First-principles data

Calculations on CsSbTeSe3 in P-1 (temperature: 300) with r2SCAN+rVV10 yield a c-axis lattice thermal conductivity at room temperature from the Boltzmann transport equation with r2SCAN of 0.39 W/(m·K).
With r²SCAN, we obtain for Zn3BeS4 in P-43m (temperature: 300) a c-axis lattice thermal conductivity at room temperature from the Boltzmann transport equation with r2SCAN of 18.01 W/(m·K) and a lattice thermal conductivity enhancement on isotopic purification at room temperature (r2SCAN) of 7.6 %.
With r²SCAN, we obtain for BeGeN2 in P-4m2 (temperature: 300) a c-axis lattice thermal conductivity at room temperature from the Boltzmann transport equation with r2SCAN of 67.27 W/(m·K).
Calculations on Lu2Si2O7 in P21/c (temperature: 300) with r²SCAN yield a c-axis lattice thermal conductivity at room temperature from the Boltzmann transport equation with r2SCAN of 6.55 W/(m·K). As measured, Lu2Si2O7 (C2/m) has a thermal conductivity of 4.4 W/(m K) (295 K).
Calculations on Y₂CF₂ in P-3m1, no. 164 (temperature: 300, grain: 20) with r²SCAN yield a c-axis lattice thermal conductivity at room temperature from the Boltzmann transport equation with r2SCAN of 5.44 W/(m·K).
With r²SCAN, we obtain for zinc blende Ge₀.₅Si₀.₅ in F-43m, no. 216 (temperature: 300) a c-axis lattice thermal conductivity at room temperature from the Boltzmann transport equation with r2SCAN of 136.20 W/(m·K) and a lattice thermal conductivity enhancement on isotopic purification at room temperature (r2SCAN) of 51.1 %.
Calculations on ordered In₀.₂₅Ga₀.₇₅S in P2₁/m, no. 11 (temperature: 300) with r2SCAN+rVV10 yield a c-axis lattice thermal conductivity at room temperature from the Boltzmann transport equation with r2SCAN of 3.38 W/(m·K).
Calculations on CuAu3Ga2Al2Te8 in P-4 (temperature: 300) with r2SCAN+rVV10 yield a c-axis lattice thermal conductivity at room temperature from the Boltzmann transport equation with r2SCAN of 0.33 W/(m·K).
Calculations on stannite Cu₂HgSiTe₄ in I-42m, no. 121 (temperature: 300) with r2SCAN+rVV10 yield a c-axis lattice thermal conductivity at room temperature from the Boltzmann transport equation with r2SCAN of 2.15 W/(m·K).
Calculations on AgCuSiTe3 in Cc (temperature: 300) with r²SCAN yield a c-axis lattice thermal conductivity at room temperature from the Boltzmann transport equation with r2SCAN of 1.72 W/(m·K).
With r2SCAN+rVV10, we obtain for NaTmZnS₃ in R3m, no. 160 (temperature: 300) a c-axis lattice thermal conductivity at room temperature from the Boltzmann transport equation with r2SCAN of 2.05 W/(m·K).
With r2SCAN+rVV10, we obtain for Tl₂Sn₂TeS₄ in C2/c, no. 15 (temperature: 300) a c-axis lattice thermal conductivity at room temperature from the Boltzmann transport equation with r2SCAN of 0.62 W/(m·K).
Calculations on Ag₂ZnSnTe₄ in I-4, no. 82 (temperature: 300) with r²SCAN yield a c-axis lattice thermal conductivity at room temperature from the Boltzmann transport equation with r2SCAN of 1.76 W/(m·K).
With r²SCAN, we obtain for YZr₂Co₂NiSb₃ in P3m1, no. 156 (temperature: 300) a c-axis lattice thermal conductivity at room temperature from the Boltzmann transport equation with r2SCAN of 10.48 W/(m·K).
Calculations on ordered W₀.₅Mo₀.₅S₂ in P-6m2, no. 187 (temperature: 300) with r2SCAN+rVV10 yield a c-axis lattice thermal conductivity at room temperature from the Boltzmann transport equation with r2SCAN of 1.75 W/(m·K) and a gain in phonon thermal conductivity at room temperature on removing isotope scattering (r2SCAN with a dispersion correction) of 26.5 %.
Calculations on CdGeN₂ in Pna2₁, no. 33 (temperature: 300) with r²SCAN yield a c-axis lattice thermal conductivity at room temperature from the Boltzmann transport equation with r2SCAN of 27.38 W/(m·K).